Simulation summary

Calculations on ordered Hg₀.₄Cd₀.₆S₀.₄Te₀.₆ in Imm2, no. 44 with PBEsol yield a bulk modulus of 48 GPa.
With PBEsol, we obtain for LaMnNbO6 in P312 a hole mass (harmonic mean over directions) of 1.950 m_e, a shear modulus (Hill average) of 53.85 GPa, a Young's modulus (Hill average) of 144.3 GPa, an elastic constant C11 of 263.7 GPa, an elastic constant C12 of 132.2 GPa and an elastic constant C13 of 104.9 GPa.
With r2SCAN, we obtain for magnetite (Fe₃O₄) (uniaxial [001] strain of +1.5%) a density of states within about 0.4 eV of the Fermi level of 0.479 states/eV per atom, a spin polarisation near the Fermi level of -99.90 %, a largest spin moment on one atom of 3.961 μB, an energy relative to the unstrained cell of 1.050 meV/atom and a uniaxial stress, positive in tension of 2.136 GPa. As measured, unstrained Fe3O4 (Fd-3m) has an ordered moment of 4 μB (powder, for Fe, 298 K, A (tetrahedral) site, room temperature uncertain).
Calculations on Hf3SnO8 in C2/m with HSE06+BSE yield a refractive index at 589 nm with excitons of 2.073.
Calculations on CdHg2ZnTe4 in Pm with HISS yield a volume of 33.0 Å³/atom.
With HSE06, we obtain for AlZnCu₂ in Fm-3m, no. 225 (same cell size and shape as Ir₂ZnAl) a density of states within about 0.2 eV of the Fermi level of 0.150 states/eV per atom.
With PBEsol, we obtain for BiCoMgK₃O₆ in C2, no. 5 a net magnetic moment of 0.25 μB/atom.
Calculations on Ti2PdSb3 in P-4m2 with HSE06 yield a density of states within about 0.2 eV of the Fermi level of 0.461 states/eV per atom.
With r2SCAN, we obtain for HfLuGe₄ in Pm, no. 6 a volume of 18.8 Å³/atom.
With vdW-DF3-opt2, we obtain for Co₆AlP₄ in P-6m2, no. 187 a volume of 11.1 Å³/atom.
With MACE-MPA-0+D3(BJ) (machine-learned potential), we obtain for ordered In₀.₂₅Ga₀.₂₅Al₀.₅P in Cm, no. 8 (ε_biax = -4.5% in the (001) plane) an energy relative to the unstrained cell of 37.05 meV/atom and a mean in-plane stress, positive in tension of -6.123 GPa.
With GAM, we obtain for PtRhMoW in Pmmm, no. 47 a formation energy of -0.11 eV/atom.
With SG4, we obtain for Mg₃N₂ in P6₃/mmc, no. 194 (ε_biax = -2.25% in the (0001) plane) a calculated band gap of 1.30 eV. Measurements on unstrained Mg3N2 (Ia-3) find a band gap of 2.8 eV.
Calculations on Mo₃TiS₆Te₂ in P3m1, no. 156 with PBEsol yield a density of states within about 0.4 eV of the Fermi level of 0.188 states/eV per atom.
Calculations on Cd₂ZnTe₃ in Cmc2₁, no. 36 with r2SCAN yield a formation energy of -0.56 eV/atom.
Calculations on ceria (CeO₂) (uniaxial [001] strain of +1.5%) with PET-OMat-S+D3(BJ) (machine-learned potential) yield an energy relative to the unstrained cell of 2.773 meV/atom and a uniaxial stress, positive in tension of 4.441 GPa.
Calculations on Co₄LuYGe₄ in Cmmm, no. 65 with PBEsol yield a calculated band gap of 0.00 eV.
With HSE06, we obtain for Au₂NiSc₃ in P4/mmm, no. 123 (same cell size and shape as Sc₃NiZn₂) a density of states within about 0.2 eV of the Fermi level of 0.529 states/eV per atom.
Calculations on Hf3PtS3Se5 in P3m1 (+2% biaxial strain in the (0001) plane) with r2SCAN+rVV10 yield a strain normal to the (0001) plane of -1.368 %.
Calculations on CdPd₂Ti in P4/mmm, no. 123 (same cell size and shape as TiPd₂In) with r2SCAN+D3(BJ)-ATM yield a density of states within about 0.2 eV of the Fermi level of 0.856 states/eV per atom and a mean Fermi velocity of 3.168 10⁵ m/s.
Calculations on LaCuS2 in P3m1 (+2.25% shear strain between [0001] and [1-100]) with MACE-MPA-0 (machine-learned potential) (remark: without LO-TO splitting) yield a highest zone-center phonon frequency of 311 cm-1.
Calculations on RuZrBr₆ in P31m, no. 157 (same cell size and shape as ZrRuI₆) with r2SCAN+rVV10 yield a calculated band gap of 1.66 eV.
With HSE06, we obtain for SiSbTe3 in P21/m a calculated band gap of 0.00 eV. As measured, SiSbTe3 (R-3) has a band gap of 0.6 eV (powder, optical absorption edge).
With HSE06, we obtain for HgLaO₆I in P312, no. 149 a calculated smallest direct gap of 3.453 eV.